Computed values

Mg₂AsBr (space group R-3m), +1% (10-10) biaxial strain, out-of-plane dimension fixed by DFT (LDA) → energy relative to the unstrained cell 1.689 meV/atom, mean in-plane stress, positive in tension 1.126 GPa
MgCdZn2O4 (space group P3m1), -3% uniaxial strain along [1-100] by DFT-PBEsol → volume 13 Å³ per atom
Zr₂Hf₃C₅ (space group R-3m) by revPBE → density of states within about 0.2 eV of the Fermi level 0.143 states/eV per atom
VTiO₄ (space group P-42₁m), uniaxial strain ∥ [001]: -3% by DFT-HSE06 → largest spin moment on one atom 0.769 μB
ZrSi₃O₈ (space group Cmmm) by DFT-PBE → density 4.507 g/cm³, mean distance to the nearest neighbour 1.831 Å, lattice constant a 6.100 Å, lattice constant b 6.367 Å, lattice constant c 5.757 Å, mean distance from the Si site to its 6 nearest neighbours 1.840 Å
Pr3InN (space group Pm-3m) by PET-OMat-S (machine-learned potential) → volume 26 Å³ per atom [lab value: volume = 25.14 Å³/atom (diffraction)]
Hf₂CN (space group P4/mmm), same cell size and shape as Ti₂CN by DFT-r2SCAN → density of states within about 0.2 eV of the Fermi level 0.182 states/eV per atom, mean Fermi velocity 10.24 10⁵ m/s
Pb₆SnGe₇ (space group C2) by vdW-DF-C09 → density of states within about 0.4 eV of the Fermi level 0.152 states/eV per atom
Bi₂NiTe₄, two-dimensional crystal by DFT-r2SCAN → work function 4.4 eV
SnCdIn₂O₄ (space group P4mm) by rVV10 → volume 18 Å³ per atom
SnPbSSe (space group Pmm2), biaxially strained by -0.75% in the (001) plane by DFT-PBE → energy relative to the unstrained cell 1.047 meV/atom, mean in-plane stress, positive in tension -0.693 GPa
cubic Co₃O₄, uniaxial strain ∥ [001]: -1.5% by DFT-PBE (remark: doubtful) → density 6.181 g/cm³, mean distance to the nearest neighbour 1.891 Å, shortest distance from Co to its first shell of neighbours 1.875 Å, longest distance from Co to its first shell of neighbours 1.934 Å, mean transverse strain 0.663 % [lab value: unstrained Co3O4 (spinel, Fd-3m): density = 6.11 g/cm³ (X-ray density)]
Ag₂S (space group Pn-3m) by WC → volume 25 Å³ per atom [lab value: Ag2S (P21/c): volume = 17.97 Å³/atom (diffraction)]
TaNbP2 (space group Pmm2), -1% uniaxial strain along [010] by DFT-PBE (remark: doubtful) → density of states within about 0.2 eV of the Fermi level 0.104 states/eV per atom
rutile GeO2 (space group P42/mnm), -2% biaxial strain in the (001) plane by HSE06@PBE → calculated smallest direct gap 3.566 eV [lab value: unstrained GeO2 (rutile, P42/mnm): band gap = 4.68 eV (10 K, optical absorption)]
Hg₃Cd₂SeTe₄ (space group Imm2) by PET-MAD-S 1.6 (machine-learned potential) → volume 34 Å³ per atom